With PW91, we obtain for AlGaO3 [R3c] a calculated smallest direct gap of 4.065 eV. Experimentally, AlGaO3 (alloy, R-3c) has a band gap of 6.45 eV (film, XPS energy-loss onset).
Calculations on BaSrTi2O6 (BST 50/50) [No. 99] (uniaxially strained by -1.2% along [100]) with RPBE yield an energy relative to the unstrained cell of 1.087 meV/atom and a uniaxial stress, positive in tension of -2.164 GPa.
With LDA, we obtain for Co3Au3Sn2 [No. 160] (P = 4 GPa) a net moment of 0.41 μB per atom.
Calculations on BaZrO2Se [P4/mmm] (at 5 GPa) with GGA-PBEsol (remark: without LO-TO splitting) yield a top optical phonon of 368 cm⁻¹.
With SevenNet-0 (machine-learned potential), we obtain for Na2MnZnSb2 [No. 115] a shear modulus (Hill average) of 7.18 GPa and a Young's modulus (Hill average) of 19.54 GPa.
Calculations on In2AlSb3 [No. 156] with GGA-PBEsol yield a density of 5.277 g/cm³, a mean distance to the nearest neighbour of 2.745 Å, a lattice constant a of 4.504 Å, a lattice constant c of 22.28 Å and a mean distance from the Sb site to its 4 nearest neighbours of 2.768 Å.
Calculations on ordered IrSi0.25Ge0.75 [No. 8] with MACE-MPA-0 (machine-learned potential) (remark: without LO-TO splitting) yield a top optical phonon of 406 cm⁻¹.
Calculations on TiGeSi4N8 [No. 6] with r²SCAN yield a volume of 11.3 Å³ per atom.
Calculations on SrSbSe2F [P4/nmm] (-2.4% biaxial strain in the (001) plane) with PBE+D3(BJ) yield a strain normal to the (001) plane of 2.105 %.
Calculations on TaMn2 Laves phase with LDA yield a density of states within about 0.4 eV of the Fermi level of 1.431 states/eV per atom.
Calculations on an isolated sheet of Bi3SbTe6 (isotropic in-plane strain of +1.6%) with LDA yield an ionization potential of 5.59 eV.
With HSE06@PBE, we obtain for In4TeSe2S [No. 156] a calculated band gap of 0.86 eV.
Calculations on ordered Cd0.5Zn0.5Se [No. 160] with SevenNet-l3i5+D3(BJ) (machine-learned potential) yield a bulk modulus of 54 GPa.
Calculations on L12 ScGa3 [No. 221] with GGA-PBE yield a density of 6.035 g/cm³, a mean distance to the nearest neighbour of 2.913 Å, a lattice constant a of 4.120 Å and a mean distance from the Ga site to its 12 nearest neighbours of 2.913 Å. Measurements on it find a = 4.092 Å (cubic AuCu3-type, powder X-ray diffraction).
Calculations on TiGe3O8 [No. 12] ((010) plane strained biaxially by +2%) with r²SCAN yield a volume of 9.9 Å³ per atom.
Calculations on PtPdSe2S2 [No. 14] ((001) plane strained biaxially by +1.6%) with GGA-PBEsol (remark: doubtful: the k-points may have missed a band edge, or a crossing of bands) yield a mean electron mass of 0.76 electron masses.
With GGA-PBE, we obtain for ordered SnS0.8Se0.2 [No. 71] ((001) plane strained biaxially by -1%) a lattice constant a of 4.122 Å, a lattice constant b of 5.839 Å, a lattice constant c of 20.97 Å, a density of 5.271 g/cm³, a mean distance to the nearest neighbour of 2.914 Å and a shortest distance from Se to its first shell of neighbours of 2.920 Å.
Calculations on MnBC [No. 187] with GGA-PBE yield a net moment of 1.18 μB per atom.
Calculations on ordered In0.25Ga0.75Te [No. 156] (uniaxially strained by +2% along [1-100], zero transverse strain) with PBE+D3(BJ) yield a mean distance to the nearest neighbour of 2.635 Å, a shortest distance from In to its first shell of neighbours of 2.614 Å and a longest distance from In to its first shell of neighbours of 2.827 Å.
With LDA, we obtain for NbWFe2Ga4Ge4 [No. 121] (remark: not the ground state) a density of states within about 0.4 eV of the Fermi level of 0.675 states/eV per atom, a spin polarisation near the Fermi level of -19.82 % and a largest spin moment on one atom of 1.427 μB.
With MACE-MPA-0 (machine-learned potential), we obtain for B2 TiRu [Pm-3m] (at 3 GPa) a volume of 14.4 Å³ per atom. Experimentally, TiRu (Pm-3m) at ambient pressure has a volume of 14.47 Å³/atom (diffraction).
Calculations on NiTa2 [No. 225] (uniaxially strained by +0.8% along [001]) with GGA-PBEsol yield a volume of 17.0 Å³ per atom. In the lab, unstrained NiTa2 (I4/mcm) shows a volume of 15.69 Å³/atom (diffraction).
Calculations on Mg2Hg2OF6 [Pmmn] with GGA-PBEsol yield a hole mass (harmonic mean over directions) of 3.334 m_e.
Calculations on TaTi2Al6 [No. 21] with MACE-MPA-0 (machine-learned potential) yield an energy of formation of -0.20 eV per atom.
Calculations on HfZr2TiSe8 [P-42m] with GGA-PBEsol yield an energy of formation of -1.03 eV per atom.
With GGA-PBE, we obtain for Mg2Mn2B [No. 63] a net moment of 0.82 μB per atom.
Calculations on K3GdV2O8 [P-3m1] with PBE+U yield a largest spin moment on one atom of 6.830 μB.
With GGA-PBEsol, we obtain for HfTaNbC3 [No. 156] a density of states within about 0.4 eV of the Fermi level of 0.289 states/eV per atom.
Calculations on WMo3S6Te2 [Imm2] (+1.5% biaxial strain in the (010) plane) with rev-vdW-DF2 yield a calculated smallest direct gap of 0.505 eV.
With r²SCAN, we obtain for ZnPbSe2 [No. 99] a density of states within about 0.2 eV of the Fermi level of 0.193 states/eV per atom and a mean Fermi velocity of 5.086 10⁵ m/s.
With rigid-ion Morse (force field), we obtain for ZnSnO3 (zinc tin trioxide) [No. 12] (uniaxially strained by +3% along [001]) a volume of 12.2 Å³ per atom.
With r²SCAN, we obtain for bcc Fe [Im-3m] a volume of 11.7 Å³ per atom. When it is measured, the volume is 11.70 Å³/atom (8 K, diffraction).